DFT results

Within HSE06@PBE, magnesium oxide (P = 9 GPa) is found to have a theoretical energy band gap of 7.0 eV. Experimentally, MgO (rock-salt, Fm-3m) at ambient pressure has a band gap of 7.8 eV (approximate). Within DFT (r2SCAN), hexagonal NbMo₃N₄ in P6̄m2 is found to have a DOS within ~0.2 eV of EF of 0.331 states/eV per atom, a modulus of rigidity (Hill average) of 229.2 GPa, a VRH-averaged elastic modulus E of 566.6 GPa, a C11 of 618.9 GPa, a C12 of 193.7 GPa and a C13 of 216.6 GPa. cubic boron phosphide in Fm3̄m was studied in PET-MAD-S 1.6 (machine-learned potential), where its E − EWZ equals 1180 meV/atom. cubic ZrRu₃ in Pm3̄m was studied in PW91, where its DOS within ~0.2 eV of EF equals 1.132 states/eV per atom and its average Fermi velocity equals 4.511 10⁵ m/s. tetragonal AgAuSn in I4/mmm was studied in DFT (PBEsol), where its V/N equals 20 Å^3/atom. vacancy-ordered double perovskite Cs2SnCl6 in Fm-3m (at 1.5 GPa) was studied in DFT (PBEsol), where its V/N equals 28 Å^3/atom. Experimentally, Cs2SnCl6 (Fm-3m) at ambient pressure has a volume of 30.97 Å³/atom (diffraction). Within DFT (PBEsol), cubic diamond (carbon) (ε = +1.6% along [001], all other strain components zero) is found to have an average distance from each atom to its closest neighbor of 1.548 Å, a shortest C nearest-neighbour distance of 1.548 Å and a longest C bond length in the first coordination shell of 1.548 Å. Within vdW-DF-cx, fluorite-type lutetium dihydride ((001)-plane biaxial strain: +2.25%, cell clamped out of plane) is found to have a frequency of the lowest Γ-point optical mode (negative values denote imaginary frequencies) of 922.1 1/cm.